LiSr2CuO4 (P4/mmm); PBEsol+DMFT; highest long-lived on-site d-electron moment in the paramagnetic (PM) phase: 0.011 μB; maximum instantaneous local moment of a d shell: 0.809 μB
Pt3TeS4Se (R3); optB88-vdW; volume: 20.9 Å^3/atom
BaPt4Cd (F-43m); SCAN+rVV10; density of states N(E) averaged over approximately EF ± 0.2 eV: 0.705 states/eV per atom
La2Se3 (C2/c); HSE; calculated energy gap: 2.49 eV; vs experiment: La2Se3 (I-43d): band gap 2.3 eV
LaPtCu2 (R3m); WC; density of states N(E) averaged over approximately EF ± 0.2 eV: 0.450 states/eV per atom; average vF: 4.416 10⁵ m/s
Hf2Ti2C (P-3m1), on the lattice of Hf2Ti2O; HSE; calculated energy gap: 0.00 eV
ThOHF (R-3m); r²SCAN+D4; total (electronic + ionic) dielectric constant: 17.2
Mg2Ga2S2Se3 (P-3m1); DD-RSH-CAM; calculated direct band gap: 2.137 eV
ordered ZnAl1.5Ga0.5O4 (R-3m); r²SCAN (remark: doubtful); harmonic mean of the directional hole effective masses: 0.912 m_e
Zn2Si (R-3m); optB88-vdW; calculated energy gap: 0.00 eV
Ag2ZnSiS2TeSe (Cm); r²SCAN; formation energy from the elements: -0.43 eV per atom
rhombohedral S, at p = 1 GPa; HSE06+D3 (remark: without LO-TO splitting); highest Γ-point phonon frequency: 497 cm^-1; vs experiment: S (R-3) at ambient pressure: highest zone-centre phonon 471 cm⁻¹ (183 K, Raman)
BaAu2SiTe3Se (P1), uniaxial strain ε = +0.8% along [100]; HSE; distance from Te to its farthest first-shell neighbor: 2.606 angstrom; mean transverse strain ε_trans: -0.197 %
HfCuIn (P63/mmc); r²SCAN; c-axis resistivity scaling figure of merit (ρ0λ): 5.930 10⁻¹⁶ Ω m²
Sc3C2 (R-3c); OFR2; volume: 15.1 Å^3/atom
ordered InSe0.5S0.5 (Cm), uniaxial strain ε = -2% along [010]; MACE-MPA-0+D3(BJ) (machine-learned potential); volume: 24.8 Å^3/atom
CMo2 (P-3m1), -1.5% biaxial strain in the (10-10) plane; HSE; calculated energy gap: 0.00 eV; vs experiment: unstrained MoC0.5 (alloy, β, hexagonal, P63/mmc): band gap 0 eV (a metal, no gap)
KHfO3 (C2/m); HSE; lowest zone-center optical phonon frequency (negative if imaginary): 93.56 cm^-1
ScIrFeGa (F-43m); LDA (VWN); magnetic moment: 0.21 μ_B/atom
GaAl2As2Sb (Pm); B1WC; calculated direct band gap: 1.551 eV
In2ZrF6 (P-3m1), -1.2% biaxial strain in the (0001) plane; HSE; calculated energy gap: 3.82 eV
Cd2Zn5S4Se3 (R3m); PET-OMAD-S (machine-learned potential); lowest zone-center optical phonon frequency (negative if imaginary): 26.33 cm^-1; average κL at 300 K: 5.425 W/m-K; lattice contribution to the thermal conductivity normal to the c axis at 300 K: 5.826 W/m-K; c-axis κ_lat at 300 K: 4.624 W/m-K; Tr(κL)/3 at 300 K with zero isotopic mass variance: 5.591 W/m-K
PtNO2F6 (Cmmm), at p = 3 GPa; rVV10; lowest zone-center optical phonon frequency (negative if imaginary): -42.53 cm^-1
ordered VI0.75Br1.25 (Cm); r²SCAN+D3(BJ) (remark: not the ground state; doubtful); conduction-band effective mass: 2.52 m_e